Formula & Symmetry & Method & Remark & Result & expt. \\
\hline
La$_{2}$FeSn$_{4}$ & Amm2 & r²SCAN & - & maximum local moment m$_{max}$ 2.65 μ_B; volume magnetization μ$_{0M}$ 0.00 T; modulus of the electron spin polarization P(E$_{F}$) 0.00 %; E(lowest non-FM order) − E(FM) -18 meV per magnetic atom & - \\
BiCuNi$_{2}$O$_{6}$ & P$\bar{1}$ & r2SCAN+U+rVV10 & - & maximum local moment m$_{max}$ 1.60 μ_B; volume magnetization μ$_{0M}$ 0.11 T; E(lowest non-FM order) − E(FM) -19 meV per magnetic atom & - \\
ZnNiSb$_{2}$O$_{5}$ & P$\bar{1}$ & r2SCAN+U+rVV10 & - & maximum local moment m$_{max}$ 1.70 μ_B; volume magnetization μ$_{0M}$ 0.00 T & - \\
Ni3VO5 & R-3m & r2SCAN+U & - & maximum local moment m$_{max}$ 1.67 μ_B; volume magnetization μ$_{0M}$ 0.00 T; E(lowest non-FM order) − E(FM) -70 meV per magnetic atom & - \\
NiPd3Cu2 & P4/mmm & r²SCAN & the magnetic order is undecided & maximum local moment m$_{max}$ 1.11 μ_B; volume magnetization μ$_{0M}$ 0.22 T; modulus of the electron spin polarization P(E$_{F}$) 64 %; E(lowest non-FM order) − E(FM) 3 meV per magnetic atom & - \\
CuB2O4 & Pbam & r2SCAN+U+rVV10 & - & maximum local moment m$_{max}$ 0.74 μ_B; volume magnetization μ$_{0M}$ 0.00 T; E(lowest non-FM order) − E(FM) -4 meV per magnetic atom & - \\
MnZrSe3 & R-3 & r2SCAN+rVV10 & - & maximum local moment m$_{max}$ 4.32 μ_B; volume magnetization μ$_{0M}$ 0.00 T; E(lowest non-FM order) − E(FM) -25 meV per magnetic atom & - \\
YMnBO$_{5}$ & C2/c & r2SCAN+U & - & maximum local moment m$_{max}$ 2.43 μ_B; volume magnetization μ$_{0M}$ 0.00 T; E(lowest non-FM order) − E(FM) -33 meV per magnetic atom & - \\
FeRhAl$_{2}$ & Pmmn & r²SCAN & the magnetic order is undecided & maximum local moment m$_{max}$ 2.62 μ_B; volume magnetization μ$_{0M}$ 0.53 T; modulus of the electron spin polarization P(E$_{F}$) 14 %; E(lowest non-FM order) − E(FM) 3 meV per magnetic atom & - \\
ClCsO$_{6}$Ru & #2 & r²SCAN & - & maximum local moment m$_{max}$ 0.56 μ_B; volume magnetization μ$_{0M}$ 0.00 T; E(lowest non-FM order) − E(FM) -10 meV per magnetic atom & - \\
ZrMnAs$_{2}$ & P$\bar{3}$m1 & r²SCAN & - & maximum local moment m$_{max}$ 3.95 μ_B; volume magnetization μ$_{0M}$ 0.00 T; modulus of the electron spin polarization P(E$_{F}$) 0.00 %; E(lowest non-FM order) − E(FM) -17 meV per magnetic atom & - \\
Mn$_{3}$Ru & P4/mmm & r²SCAN & - & maximum local moment m$_{max}$ 3.69 μ_B; volume magnetization μ$_{0M}$ 0.86 T; modulus of the electron spin polarization P(E$_{F}$) 39 % & - \\
MnZn$_{2}$Ga$_{2}$P$_{4}$ & P222$_{1}$ & r2SCAN+rVV10 & - & maximum local moment m$_{max}$ 3.73 μ_B; volume magnetization μ$_{0M}$ 0.00 T; E(lowest non-FM order) − E(FM) -334 meV per magnetic atom & - \\
Y12Fe5Pb & Immm & r²SCAN & the magnetic order is undecided & maximum local moment m$_{max}$ 2.74 μ_B; volume magnetization μ$_{0M}$ 0.00 T; modulus of the electron spin polarization P(E$_{F}$) 0.00 %; E(lowest non-FM order) − E(FM) -1 meV per magnetic atom & - \\
CuFeRh$_{2}$O$_{5}$ & P$\bar{6}$m2 & r2SCAN+U & the magnetic order is undecided & maximum local moment m$_{max}$ 3.67 μ_B; volume magnetization μ$_{0M}$ 0.00 T & - \\
V$_{5}$Mn$_{2}$Zn$_{3}$ & C2/m & r²SCAN & the magnetic order is undecided & maximum local moment m$_{max}$ 3.32 μ_B; volume magnetization μ$_{0M}$ 0.00 T; modulus of the electron spin polarization P(E$_{F}$) 0.00 % & - \\
Bi$_{2}$CoSnO$_{6}$ & R3 & r2SCAN+U+rVV10 & - & maximum local moment m$_{max}$ 2.59 μ_B; volume magnetization μ$_{0M}$ 0.00 T; E(lowest non-FM order) − E(FM) -3 meV per magnetic atom & - \\
LuFe2O4 & P2/m & r2SCAN+U & - & maximum local moment m$_{max}$ 3.85 μ_B; volume magnetization μ$_{0M}$ 0.00 T; E(lowest non-FM order) − E(FM) -86 meV per magnetic atom & LuFe2O4 (R-3m): net moment 0.414 μB/atom (a saturated moment, from the magnetisation) \\
RuOs$_{2}$O$_{6}$ & P4$_{2}$/mnm & r²SCAN & - & maximum local moment m$_{max}$ 0.27 μ_B; volume magnetization μ$_{0M}$ 0.02 T; modulus of the electron spin polarization P(E$_{F}$) 9 % & - \\
FeCo4Ga3 & P4/mmm & r²SCAN & - & maximum local moment m$_{max}$ 3.09 μ_B; volume magnetization μ$_{0M}$ 0.00 T; modulus of the electron spin polarization P(E$_{F}$) 0.00 %; E(lowest non-FM order) − E(FM) -15 meV per magnetic atom & - \\
VCrGe2 & P21/c & r²SCAN & - & maximum local moment m$_{max}$ 2.40 μ_B; volume magnetization μ$_{0M}$ 0.00 T; modulus of the electron spin polarization P(E$_{F}$) 0.00 % & - \\
SrFe$_{2}$O$_{5}$ & C2/m & r2SCAN+U & the magnetic order is undecided & maximum local moment m$_{max}$ 3.55 μ_B; volume magnetization μ$_{0M}$ 0.00 T; modulus of the electron spin polarization P(E$_{F}$) 0.00 %; E(lowest non-FM order) − E(FM) -28 meV per magnetic atom & - \\
Ba4CoFeN4 & P21/m & r²SCAN & - & maximum local moment m$_{max}$ 1.62 μ_B; volume magnetization μ$_{0M}$ 0.00 T & - \\
Mn$_{7}$Ir$_{4}$Pt & P$\bar{4}$m2 & r²SCAN & the magnetic order is undecided & maximum local moment m$_{max}$ 3.82 μ_B; volume magnetization μ$_{0M}$ 0.00 T; modulus of the electron spin polarization P(E$_{F}$) 0.00 %; E(lowest non-FM order) − E(FM) -378 meV per magnetic atom & - \\